Calculated properties

With DFT (PBE), we obtain for In4P2AsN (No. 160) a cell volume per atom of 24.5 Å3/atom. With DFT (PBE), we obtain for ZrWO4 (Pc) a cell volume per atom of 11.3 Å3/atom. Calculations on Li2GeO3 (No. 36) with rigid-ion Morse (force field) yield a cell volume per atom of 11.0 Å3/atom. In experiments on it, the volume is 10.66 Å³/atom (diffraction). Calculations on Mo2AlAgO8 (No. 3) (biaxial ε∥ = -3%, (001) plane) with MACE-MPA-0 (machine-learned potential) yield a cell volume per atom of 11.3 Å3/atom. Calculations on AlScYN3 (No. 44) (biaxial ε∥ = +2.4%, (001) plane) with PET-MAD-S 1.6 (machine-learned potential) yield a cell volume per atom of 12.0 Å3/atom. Calculations on Ga3In3N4As2 (No. 156) (uniaxial strain ε = +1.5% along [0001]) with DFT (PBEsol) yield a cell volume per atom of 17.0 Å3/atom. Calculations on CdB2HfO6 (No. 148) with MACE-MPA-0 (machine-learned potential) yield a cell volume per atom of 11.2 Å3/atom. With PBE+U, we obtain for VW2YO8 (No. 13) a cell volume per atom of 12.4 Å3/atom. Calculations on AlGaS3 (No. 148) with SevenNet-l3i5 (machine-learned potential) yield a cell volume per atom of 18.1 Å3/atom. Calculations on AlTi (No. 187) (biaxial ε∥ = +1%, (0001) plane) with DFT (PBEsol) yield a cell volume per atom of 16.5 Å3/atom. With rev-vdW-DF2, we obtain for ReMo2NbS8 (No. 156) a cell volume per atom of 18.1 Å3/atom. Calculations on MgZnAsCl (P3m1) with DFT (r2SCAN) (remark: doubtful: the cell's symmetry or starting geometry may have kept it from a lower structure) yield a cell volume per atom of 25.9 Å3/atom. Calculations on Re3B (No. 63) (biaxial ε∥ = -1.5%, (001) plane) with CHGNet 0.3.0 (machine-learned potential) yield a cell volume per atom of 12.6 Å3/atom. As measured, unstrained Re3B (Cmcm) has a volume of 12.21 Å³/atom (diffraction). With DFT (PBEsol), we obtain for orthorhombic ZnSb (Pbca) (at 8 GPa) a cell volume per atom of 21.3 Å3/atom. As measured, ZnSb (Pbca) at ambient pressure has a volume of 24.41 Å³/atom (diffraction). With PET-OMAD-S (machine-learned potential), we obtain for CdHgTe2 (P3m1) (-0.5% uniaxial strain along [11-20]) a cell volume per atom of 34.4 Å3/atom. With DFT (PBE), we obtain for AlGaNAs (No. 17) a cell volume per atom of 16.6 Å3/atom. Calculations on CrNb2N3 (No. 187) (at a pressure of 4 GPa) with DFT (LDA) (remark: doubtful) yield a cell volume per atom of 9.5 Å3/atom. Calculations on B2 RuSc (No. 221) (at a pressure of 2 GPa) with DFT (PBE) yield a cell volume per atom of 16.3 Å3/atom. Experiment gives RuSc (Pm-3m) at ambient pressure a volume of 16.43 Å³/atom (diffraction). With DFT (PBEsol), we obtain for AlRuLa2O6 (No. 123) (at a pressure of 3 GPa) a cell volume per atom of 11.3 Å3/atom. Calculations on Zn2Cd2S3Se (No. 156) (biaxial ε∥ = +0.5%, (0001) plane) with DFT (PBEsol) yield a cell volume per atom of 22.8 Å3/atom. Calculations on TaSiAs (P4/nmm) with DFT (r2SCAN) yield a cell volume per atom of 16.1 Å3/atom. In experiments on it, the volume is 16.03 Å³/atom (diffraction). Calculations on NiNa2GeO4 (No. 7) with PBE+U yield a cell volume per atom of 13.8 Å3/atom. Calculations on Ti2BiScO6 (No. 146) with DFT (PBEsol) yield a cell volume per atom of 11.6 Å3/atom. Calculations on Ni8PtFe2Mn (No. 25) with DFT (PBEsol) yield a cell volume per atom of 11.1 Å3/atom. With DFT (PBE), we obtain for SnRuSr2O6 (No. 123) (remark: not the ground state) a cell volume per atom of 13.2 Å3/atom. With optB88-vdW, we obtain for hcp Sn (P63/mmc) a cell volume per atom of 28.0 Å3/atom. Measurements on Sn (I41/amd) find a volume of 27.06 Å³/atom (298 K, diffraction). Calculations on stishovite (SiO2) with r2SCAN+D3(BJ)-ATM yield a cell volume per atom of 7.8 Å3/atom. In the lab, it shows a volume of 7.77 Å³/atom (diffraction). With rev-vdW-DF2, we obtain for FePt (Pm-3m) (remark: not the ground state) a cell volume per atom of 14.0 Å3/atom. Experimentally, FePt (P4/mmm) has a volume of 13.80 Å³/atom (diffraction). With DFT (PBEsol), we obtain for In2BN3 (P3m1) a cell volume per atom of 12.2 Å3/atom. Calculations on Cu5Sn3 (P-6m2) with DFT (PBEsol) yield a cell volume per atom of 16.4 Å3/atom. Calculations on HfGeZrTiO8 (No. 82) with PET-MAD-S 1.6+D3(BJ) (machine-learned potential) yield a cell volume per atom of 10.5 Å3/atom. Calculations on AgNaB2Se4 (No. 97) (at a pressure of 2 GPa) with PET-OMAD-S (machine-learned potential) yield a cell volume per atom of 17.4 Å3/atom.